rev-vdW-DF2 predicts that a 2D form of GaSe in C2/m (3L) has a harmonic mean of the directional hole effective masses of 1.108 m_0.
PBE+D3 gives the (100) surface of As5Ga3In2 in C2 (t_film = 18.5 Å) a VBM depth below vacuum of 4.60 eV.
PBE predicts that BaGa2InNaP4 in P-42m (remark: doubtful) has a DOS within ~0.4 eV of EF of 0.124 states/eV per atom.
Measurements on undoped MoO3 (Pnma) find a band gap of 2.9 eV. HSE06@PBE predicts that substitutional W on the Mo site (site 2 of 2) in beta′-MoO3 (1 of 8 replaced) has a theoretical max. energy gap near EF of 2.947 eV and a theoretical occupied-unoccupied gap of 2.947 eV.
PBE gives the (11-20) surface of InAl4P3As2 in R3m (4.0 Å film) a nearest-neighbor distance averaged over all atoms of 2.357 Å, a vertical distance between the film's topmost and bottommost nuclei of 2.674 Å and a shortest interatomic contact of 2.303 Å.
PBE gives the (110) surface of AgCl2Li in P4/mmm (t_film = 13.3 Å) a theoretical minimum vertical band gap of 2.930 eV.
PBE gives a neutral Sn antisite on the C site in wurtzite CSn in P6_3mc (C-rich environment, 36 atoms per supercell) a defect formation energy of 1.30 eV.
HSE06 predicts that the (11-20) surface of AsGa2In2P3 in R3m (t_film = 4.1 Å) has a conduction band minimum below the vacuum level of 3.35 eV.
PBEsol predicts that the (001) surface of rock-salt HfN in Fm-3m (t_film = 20.4 Å) (remark: doubtful: it includes the strain energy of another functional's geometry) has an E_surf of 1.67 J/m^2.
r2SCAN+D3(BJ) predicts that a 2D form of SSb2SeTe in R3m (2L) has a theoretical minimum vertical band gap of 0.817 eV.
PBEsol gives F substituting for O in WO3 in Pm-3m (1 in 24) a length of lattice vector a of 3.812 Å, a ⟨d⟩ from the doped site to its 2 NNs of 1.997 Å and a ΔV_atom/V_atom of 0.325 %.
PBE gives the (100) surface of HfO4Zr in Pmmn (t_film = 3.5 Å) (remark: doubtful: it includes the strain energy of another functional's geometry) an E_surf of 0.91 J/m^2.
PBE predicts that neutral Cu at an interstitial site in Li16N8Nb2O in R-3 (27-atom supercell, elemental reference states) has a defect formation energy of 3.88 eV.
RPBE gives a neutral N interstitial in anti-NiAs-type NNb (N-rich environment, 36 atoms per supercell) (remark: doubtful: it includes the strain energy of another functional's geometry) a defect formation energy of 4.42 eV.
r2SCAN predicts that the (001) surface of CoNiGeSi in P21/m (11.7 Å film) has a DOS within ~0.2 eV of EF of 0.451 states/eV per atom.
PBEsol gives the (001) surface of GeRu2Si in P2_1 (t_film = 9.5 Å) an E_vac − EF of 4.63 eV.
PBE gives the neutral Si vacancy in O4SiSn in C222_1 (24-atom host supercell) a mean outward relaxation of the nearest neighbours around the defect of -0.270 Å and a largest displacement of a host atom of 0.767 Å.
r2SCAN gives the (11-20) surface of Ge2SiC in P3m1 (7.0 Å film) a theoretical minimum vertical band gap of 0.535 eV.
PBE predicts that K3AgH2N2 in R3m has a theoretical Eg of 0.00 eV.
PBEsol gives the (010) surface of Cu2SnS3 in Cc (17.1 Å film) an E_surf of 0.51 J/m^2.
MACE-MPA-0+D3(BJ) (machine-learned potential) predicts that As3Ga2In3P2 in R3m has a ΔEf of -0.21 eV per atom.
When bulk CuLaSb2 (P4/nmm) is measured, the band gap is 0 eV (a metal, no gap). PBE+D3 predicts that the (100) surface of CuLaSb2 in P4/nmm (t_film = 6.6 Å) has a theoretical Eg of 0.00 eV.
PBEsol gives a neutral Mg antisite on the In site in CdIn4MgO8 in F-43m (28-atom host supercell) a mean outward relaxation of the nearest neighbours around the defect of -0.045 Å and a largest displacement of a host atom of 0.071 Å.
r2SCAN predicts that N2ScTi in P4/mmm (remark: doubtful: it includes the strain energy of another functional's geometry) has a ΔE_mix vs. Fm-3m TiN and Fm-3m ScN of 38.16 meV/atom.
In the lab, Sb2Te3 (R-3m) shows a volume of 31.24 Å³/atom (diffraction). PET-OMAD-S+D3(BJ) (machine-learned potential) predicts that Sb2Te3 in Pnma has an average volume per atom of 29.3 A^3/atom.
PBE gives the (11-20) surface of trigonal BaSi2 (t_film = 6.1 Å) a nearest-neighbor distance averaged over all atoms of 2.773 Å, a vertical distance between the film's topmost and bottommost nuclei of 4.848 Å and a shortest interatomic contact of 2.386 Å.
PBEsol predicts that SrCa3Mg8 in P3m1 has a mass density of 1.966 g cm⁻³, a nearest-neighbor distance averaged over all atoms of 3.242 Å, a length of lattice vector a of 6.282 Å, a lattice parameter c of 9.941 Å, an average bond length from Ca to its 16 closest atoms of 3.679 Å and an average bond length from Sr to its 16 closest atoms of 3.698 Å.
PBE gives substitutional C on the As site (site 2 of 5) in As5Ga4In in Cm (1 of 15 replaced) an energy of substitution of 2.39 eV.
PET-OMat-S (machine-learned potential) gives AlGa3P4 in Pmm2 an average volume per atom of 20.9 A^3/atom.
r2SCAN gives the (0001) surface of alpha-O3Rh2 (t_film = 9.3 Å) a conduction band minimum below the vacuum level of 4.48 eV.
PET-OMat-S+D3(BJ) (machine-learned potential) predicts that Bi2SSeTe in R3m has a ΔEf of -0.38 eV per atom.
MACE-MPA-0 (machine-learned potential) gives a neutral O interstitial in MgGeO3 in R32 (40-atom cell, from the pure elements) a defect formation energy of 2.09 eV.